Simulation summary

- Zr2CoSi3 [P63/mmc]: GGA-PBEsol mean density of states in a window of roughly ±0.4 eV centred on EF 0.502 states/eV per atom
- Bi2RuFeO6 [P4/mmm], at 5 GPa: DFT-LDA magnetization M 0.51 μB per atom
- lanthanum diantimonide (LaSb2) [P4/nmm]: r2SCAN meta-GGA (remark: doubtful: it relaxed to a cell whose proportions differ from the given one's by over 8%) mean atomic volume 31.1 A^3/atom
- Mg2AgAlSe4 [I-42m]: GGA-PBEsol average electron effective mass 0.16 m₀
- WTa [Cmme], at the lattice parameters of WMo: SCAN mean density of states in a window of roughly ±0.2 eV centred on EF 0.596 states/eV per atom
- Ba5Bi2OSe [P4/mmm], at the lattice parameters of Ba5Bi2OTe: HSE06 hybrid DFT bulk modulus B0 30 GPa
- Co3Pt2Al3 [R-3m], at the lattice parameters of Co3Pt2Ni3: r²SCAN+rVV10 magnetization M 0.63 μB per atom
- C10H16O5 [P1], pressure: 0.5 GPa: PET-OMAD-S+D3(BJ) (machine-learned potential) lowest zone-center optical phonon frequency (negative if imaginary) 61.34 cm^-1
- CuMoFe2Pt4 [P4/mmm], +0.75% (001) biaxial strain: HSE06 hybrid DFT mean atomic volume 14.4 A^3/atom
- Mg4Au3Ge [R-3m]: HSE06 hybrid DFT calculated Eg 0.00 eV
- AuCu2GaS4 [I-42m], +2% (001) biaxial strain: GGA-PBEsol mean density of states in a window of roughly ±0.2 eV centred on EF 0.631 states/eV per atom, strain energy 2.927 meV per atom, mean in-plane normal stress in the tension-positive convention 1.254 GPa
- Ta3MnFe2 [P4/mmm]: optB88-vdW (remark: doubtful) magnetization M 0.28 μB per atom
- stannite copper cadmium tin selenide, shear strain of +4.5% between the [100] and [001] directions: r2SCAN meta-GGA nearest-neighbor distance averaged over all atoms 2.469 angstrom, shortest Sn–X distance (X in the first shell) 2.576 angstrom, maximum first-shell bond length around tin 2.594 angstrom
- CrMnSb2O8 [Cmmm], +1.5% shear strain between [010] and [100]: HSE06 hybrid DFT maximum local spin moment 3.769 μB
- HgMnTe2 [P3m1]: GGA-PBEsol (remark: not the ground state) mean density of states in a window of roughly ±0.2 eV centred on EF 0.174 states/eV per atom, mean Fermi speed 2.343 10⁵ m/s, spin polarization around the Fermi energy -38.82 %, maximum local spin moment 4.218 μB
- indium fluoride (InF3) [R-3c], -1% (0001) biaxial strain: MACE-MPA-0+D3(BJ) (machine-learned potential) strain energy 0.246 meV per atom, mean in-plane normal stress in the tension-positive convention -0.265 GPa
- Cd2AuZn3 [R-3m], +2% biaxial strain in the (0001) plane, other dimensions held: SevenNet-l3i5 (machine-learned potential) strain energy 5.674 meV per atom, mean in-plane normal stress in the tension-positive convention 2.379 GPa
- K3BiAs6Se12 [P-3]: GGA-PBEsol (remark: doubtful) hole effective mass (harmonic mean over directions) 1.365 m₀
- NaFeF3 [Cmcm], -1% uniaxial strain along [010]: SevenNet-0 (machine-learned potential) strain energy 0.216 meV per atom, axial stress under uniaxial loading (tensile positive) -0.561 GPa
- Mn3Ir [I4/mmm], +2.4% biaxial strain in the (001) plane: GGA-PBEsol lattice parameter a 3.658 angstrom, cell parameter along the c axis 13.97 angstrom, ρ_calc 12.68 g/cm3, nearest-neighbor distance averaged over all atoms 2.511 angstrom, shortest Ir–X distance (X in the first shell) 2.523 angstrom, maximum first-shell bond length around iridium 2.587 angstrom [experimental value: unstrained Mn3Ir (L12 (AuCu3 type), Pm-3m): density 11070 kg/m³]
- Mo2ZnC [R3m]: GAM formation enthalpy 0.18 eV per atom
- CBrN [R3m]: r²SCAN+D3(BJ) calculated Eg 5.68 eV
- YAlTa2O8 [P2]: r²SCAN+rVV10 hole effective mass (harmonic mean over directions) 1.944 m₀
- Ga6PAs5 [C2]: SevenNet-0 (machine-learned potential) mean atomic volume 23.2 A^3/atom
- Cu3Au-type VPt3, pressure: 6 GPa: GGA-PBEsol lattice parameter a 3.842 angstrom, ρ_calc 18.63 g/cm3, nearest-neighbor distance averaged over all atoms 2.717 angstrom, shortest V–X distance (X in the first shell) 2.717 angstrom, maximum first-shell bond length around vanadium 2.717 angstrom, volume change -2.044 % [experimental value: VPt3 (Pm-3m) at ambient pressure: a = 3.879 Å (diffraction)]
- RuAl2 [Fddd], +1% (001) biaxial strain: HSE06 hybrid DFT mean atomic volume 13.8 A^3/atom
- ordered Cd0.5Hg0.5S0.75Te0.25 [Pmmm]: DFT-LDA (remark: doubtful: it includes the strain energy of another functional's geometry) formation enthalpy -0.44 eV per atom
- Cu5Ni7 [P3m1]: PET-OMat-S (machine-learned potential) formation enthalpy 0.02 eV per atom
- Hf3Ni4Zn2 [C2/m]: r²SCAN+rVV10 mean atomic volume 14.6 A^3/atom
- Ti3V3MoCo [Fmmm]: HSE06 hybrid DFT (remark: doubtful: it includes the strain energy of another functional's geometry) formation enthalpy 0.09 eV per atom
- Sr2YO3 [P-3m1], ordering with P-3m1 symmetry, 33% of pairs unlike: SevenNet-l3i5 (machine-learned potential) mean atomic volume 16.4 A^3/atom
- Rb3Cs3Cd6AsP5 [P31m], uniaxially strained by -1.5% along [1-100]: revPBE0 calculated smallest direct gap 1.502 eV